{"compound": "Sn₄S₆SeTe", "space_group": "R3m, rhombohedral", "method": "DFT-HSE06", "computed band gap Eg [eV]": 0.85}
{"compound": "alpha-LiGaO2", "space_group": "R-3m", "method": "AK13", "computed band gap Eg [eV]": 5.28, "experiment": "LiGaO2 (Pna21): band gap 5.6 eV (powder, optical band gap)"}
{"compound": "Bi₂CoLa₄", "space_group": "I4/mmm, tetragonal", "system": "(100) facet, 9.9 Å film", "method": "HISS", "computed band gap Eg [eV]": 0.00}
{"compound": "CuHgInTe3", "space_group": "Cm", "system": "(010) surface, 4.4 Å film", "method": "HISS", "computed band gap Eg [eV]": 2.15}
{"compound": "RbNa2SbO4", "space_group": "I-42m", "system": "(100) surface, 14.9 Å film", "method": "MS-PBEl", "computed band gap Eg [eV]": 2.95}
{"compound": "Al₂Pt₃", "space_group": "P6₃/mmc, hexagonal", "system": "(0001) facet, 19.4 Å film", "method": "DFT-HSE06", "computed band gap Eg [eV]": 0.00}
{"compound": "CuAgNi₆", "space_group": "P1̄, triclinic", "method": "r2SCAN+rVV10", "computed band gap Eg [eV]": 0.00}
{"compound": "NiSrGe₂", "space_group": "R3̄m, rhombohedral", "system": "(112̄0) facet, 8.0 Å film", "method": "DFT-r2SCAN", "computed band gap Eg [eV]": 0.00}